First-principles data

When La3YLu2Se3S3 (space group Cm) is calculated with r2SCAN+SOC, the electronic DOS in a window of about ±0.4 eV centered on the Fermi energy is 0.430 states/eV per atom and the energy relative to the composition-weighted average of LaYSeS and LaLuSeS in their R3m forms is 1.616 meV/atom.

When LaCo<sub>3</sub>Al<sub>2</sub> (space group P6/mmm, No. 191) is calculated with r²SCAN, the electronic DOS in a window of about ±0.4 eV centered on the Fermi energy is 0.639 states/eV per atom, the spin polarization P close to the Fermi level is -9.52 % and the largest on-site spin moment is 1.485 μB.

When BaSi2 (space group P63/mmc) is calculated with HSE, the electronic DOS in a window of about ±0.4 eV centered on the Fermi energy is 0.231 states/eV per atom.

We ran vdW-DF2 on Cu3Au-type Ni<sub>3</sub>Sn and found that its electronic DOS in a window of about ±0.4 eV centered on the Fermi energy is 1.042 states/eV per atom.

We ran GGA-PBEsol on Zr<sub>2</sub>NbCo<sub>6</sub>Sn<sub>3</sub> (space group Immm, No. 71) and found that its electronic DOS in a window of about ±0.4 eV centered on the Fermi energy is 0.685 states/eV per atom, its spin polarization P close to the Fermi level is -45.00 %, its VRH shear modulus G is 68.30 GPa, its polycrystalline Young's modulus (Hill) is 181.7 GPa, its largest on-site spin moment is 1.066 μB and its Poisson's ratio ν<sub>H</sub> in the Hill approximation is 0.330.

We ran r²SCAN on Ti<sub>2</sub>AgAl<sub>3</sub> (space group P2/m, No. 10) and found that its electronic DOS in a window of about ±0.4 eV centered on the Fermi energy is 0.478 states/eV per atom.

When Ti3Co2IrAl6 (space group Cmmm) is calculated with WC, the electronic DOS in a window of about ±0.4 eV centered on the Fermi energy is 0.712 states/eV per atom.

When TaMoN<sub>2</sub> (space group P321, No. 150) is calculated with HSEsol+SOC, the electronic DOS in a window of about ±0.4 eV centered on the Fermi energy is 0.351 states/eV per atom.

When BaRhSi3 (space group Fmm2) is calculated with BEEF-vdW, the electronic DOS in a window of about ±0.4 eV centered on the Fermi energy is 0.433 states/eV per atom.

When Co<sub>3</sub>RuPd<sub>4</sub>Si<sub>4</sub> (space group I-42m, No. 121) is calculated with HSE12s (remark: doubtful: the cell isn't fully relaxed), the electronic DOS in a window of about ±0.4 eV centered on the Fermi energy is 0.171 states/eV per atom, the spin polarization P close to the Fermi level is -43.54 %, the largest on-site spin moment is 2.123 μB and the energy relative to the composition-weighted average of CoPdSi and RuPdSi in their P4/nmm forms is -343.0 meV/atom.

When Cr<sub>5</sub>NiPt<sub>2</sub>N<sub>2</sub> (space group I4/mmm, No. 139) is calculated with GGA-PBEsol (remark: doubtful), the electronic DOS in a window of about ±0.4 eV centered on the Fermi energy is 1.060 states/eV per atom, the spin polarization P close to the Fermi level is 17.00 %, the VRH shear modulus G is 135.3 GPa, the polycrystalline Young's modulus (Hill) is 341.9 GPa, the highest Γ-point phonon frequency of the simulation cell is 686.2 cm⁻¹ and the largest on-site spin moment is 1.421 μB.

When Zr6Ti4CuAg (space group I4/mmm) is calculated with HSE, the electronic DOS in a window of about ±0.4 eV centered on the Fermi energy is 0.823 states/eV per atom, the highest Γ-point phonon frequency of the simulation cell is 233.3 cm⁻¹ and the energy relative to the composition-weighted average of Zr<sub>3</sub>Ti<sub>2</sub>Ag and Zr<sub>3</sub>Ti<sub>2</sub>Cu in their P4/mmm forms is 10.26 meV/atom.

We ran LDA on niobium tetrafluoride (space group I4/mmm, No. 139) and found that its electronic DOS in a window of about ±0.4 eV centered on the Fermi energy is 0.579 states/eV per atom.

We ran GGA-PBEsol on TiTaC (space group I4<sub>1</sub>md, No. 109) and found that its electronic DOS in a window of about ±0.4 eV centered on the Fermi energy is 0.627 states/eV per atom, its VRH shear modulus G is 56.37 GPa, its polycrystalline Young's modulus (Hill) is 154.9 GPa, its elastic constant C<sub>11</sub> is 337.5 GPa, its elastic constant C<sub>12</sub> is 90.62 GPa and its elastic constant C<sub>13</sub> is 190.3 GPa.

We ran GGA-PBEsol on Sc<sub>2</sub>ZrIn (space group P4/mmm, No. 123) and found that its electronic DOS in a window of about ±0.4 eV centered on the Fermi energy is 0.963 states/eV per atom.

When La<sub>4</sub>Hf<sub>3</sub>ZrGe<sub>4</sub> (space group C2/m, No. 12) is calculated with r²SCAN, the electronic DOS in a window of about ±0.4 eV centered on the Fermi energy is 1.156 states/eV per atom, the highest Γ-point phonon frequency of the simulation cell is 193.6 cm⁻¹ and the energy relative to the composition-weighted average of LaZrGe and LaHfGe in their I4/mmm forms is 0.555 meV/atom.

We ran LDA on Al<sub>2</sub>Ir (space group P4/mmm, No. 123) and found that its electronic DOS in a window of about ±0.4 eV centered on the Fermi energy is 0.325 states/eV per atom.

When Y4MnFeZn2C2 (space group I4/mmm) is calculated with PBEsol+SOC, the electronic DOS in a window of about ±0.4 eV centered on the Fermi energy is 0.619 states/eV per atom, the largest on-site spin moment is 0.882 μB and the maximum on-site orbital magnetic moment (absolute value) is 0.032 μB.

We ran vdW-DF-cx on Ag<sub>10</sub>PtAu (space group Fmmm, No. 69) and found that its electronic DOS in a window of about ±0.4 eV centered on the Fermi energy is 0.273 states/eV per atom.

When YRh<sub>2</sub>B<sub>2</sub>C (space group Fmmm, No. 69) is calculated with OFR2, the electronic DOS in a window of about ±0.4 eV centered on the Fermi energy is 0.366 states/eV per atom.

When WIn<sub>2</sub>SbO<sub>8</sub> (space group Cmmm, No. 65) is calculated with GGA-PBEsol, the electronic DOS in a window of about ±0.4 eV centered on the Fermi energy is 0.104 states/eV per atom.

We ran PBEsol+SOC on Fe<sub>2</sub>AlGe (space group P4/mmm, No. 123) and found that its electronic DOS in a window of about ±0.4 eV centered on the Fermi energy is 0.887 states/eV per atom, its largest on-site spin moment is 0.077 μB, its maximum on-site orbital magnetic moment (absolute value) is 0.005 μB and its energy relative to the composition-weighted average of FeAl and FeGe in their Pm-3m forms is -62.18 meV/atom.

We ran LDA on spinel MgV2O4 (space group Fd-3m) (+0.8% uniaxial strain along [001]) (remark: not the ground state) and found that its electronic DOS in a window of about ±0.4 eV centered on the Fermi energy is 0.668 states/eV per atom, its spin polarization P close to the Fermi level is 75.85 % and its largest on-site spin moment is 1.941 μB. Measurements on MgV2O4 (Fd-3m) find an ordered moment of 0.47 μB (for V, the component along c, at a low temperature, by neutron diffraction, on a single crystal).

We ran HISS+SOC on Hf3ZrTi2N6 (space group P4/mmm) and found that its electronic DOS in a window of about ±0.4 eV centered on the Fermi energy is 0.307 states/eV per atom.

When Ta<sub>2</sub>ZrTiSi<sub>2</sub> (space group C2/m, No. 12) is calculated with vdW-DF2, the electronic DOS in a window of about ±0.4 eV centered on the Fermi energy is 0.679 states/eV per atom.

When NbSi<sub>5</sub>C<sub>6</sub> (space group P3m1, No. 156) is calculated with rSCAN, the electronic DOS in a window of about ±0.4 eV centered on the Fermi energy is 0.181 states/eV per atom.

We ran r²SCAN on RuPt<sub>3</sub>Cu<sub>2</sub>Al<sub>6</sub> (space group I4mm, No. 107) and found that its electronic DOS in a window of about ±0.4 eV centered on the Fermi energy is 0.304 states/eV per atom and its highest Γ-point phonon frequency of the simulation cell is 364.1 cm⁻¹.

When antiperovskite Cr<sub>3</sub>PtN is calculated with HSE (remark: not the ground state; doubtful), the electronic DOS in a window of about ±0.4 eV centered on the Fermi energy is 0.593 states/eV per atom.

We ran LDA on ZrSc<sub>2</sub>Pt<sub>3</sub>Pd<sub>3</sub>In<sub>3</sub> (space group Imm2, No. 44) and found that its electronic DOS in a window of about ±0.4 eV centered on the Fermi energy is 0.530 states/eV per atom.

When Mg<sub>6</sub>Hf<sub>2</sub>ZrIn<sub>3</sub> (space group C2/m, No. 12) (pressurized to 6 GPa) is calculated with r2SCAN+rVV10, the electronic DOS in a window of about ±0.4 eV centered on the Fermi energy is 0.389 states/eV per atom.

When Ca<sub>6</sub>Mg<sub>2</sub>CuAg<sub>3</sub> (space group I4mm, No. 107) is calculated with r2SCAN+SOC, the electronic DOS in a window of about ±0.4 eV centered on the Fermi energy is 0.690 states/eV per atom and the energy relative to the composition-weighted average of Ca<sub>3</sub>MgAg<sub>2</sub> and Ca<sub>3</sub>MgCu<sub>2</sub> in their P4/mmm forms is 4.130 meV/atom.

When HgSnSeTe (space group P3m1, No. 156) is calculated with GGA-PBEsol, the electronic DOS in a window of about ±0.4 eV centered on the Fermi energy is 0.235 states/eV per atom.